- TmAgTe2 (P-3m1, trigonal): r2SCAN+rVV10 formation energy -1.0 eV per atom
- BiSb2Te3 (P-3m1, trigonal): r²SCAN volume 34 Å³ per atom
- TlCuHfSe3 (Pnma, orthorhombic): HSE06 calculated band gap 1.2 eV
- Sn7SbO16 (Immm, orthorhombic): r2SCANh calculated band gap 0.0 eV
- K2MgS2 (Ibam, orthorhombic): HSE06 calculated least direct gap 4.16 eV
- ZrGe2 (zirconium digermanide) (Cmcm, orthorhombic), F interstitial (F_i): r²SCAN volume that one added F atom takes up 15.4 Å³, change of the cell's net moment with one F atom added 0.00 μB
- Ni5GeO4(BO3)2 (Pmc21), (120) surface: r2SCAN+U surface energy 1.1 J/m²
- Ag2InGaTe4 (I-4): derived from HSE06, and from the study of doping limits (r2SCAN+rVV10, against HSE06's band edges) span between the two doping limits 0.87 eV
- Ni2B (dinickel boride) (I4/mcm, tetragonal), (1 1 2) slab, without spin polarization: r²SCAN work function 4.9 eV
- RbIr2Sb2 (I4/mmm, tetragonal): r²SCAN shear modulus 29 GPa, Young's modulus 73 GPa
- rocksalt scandium monoarsenide (Fm-3m, cubic): r2SCAN+rVV10 volume 20 Å³ per atom [expt.: volume = 20.39 Å³/atom (diffraction)]
- NbV3C2 (Imma, orthorhombic), (2 1 1) slab: r²SCAN work function 3.5 eV
- dolomite-type MgSn(BO3)2: an optimally tuned hybrid with spin-orbit coupling calculated band gap 7.3 eV
- Rb2TeO3 (rubidium tellurite) (P-3, trigonal): HSE06 net magnetic moment 0.0 μB per atom
- Sc3SnC (Pm-3m): r²SCAN formation energy -0.9 eV per atom
- BaSrZr2O6 (Cmmm, orthorhombic): HSE06 calculated least direct gap 4.97 eV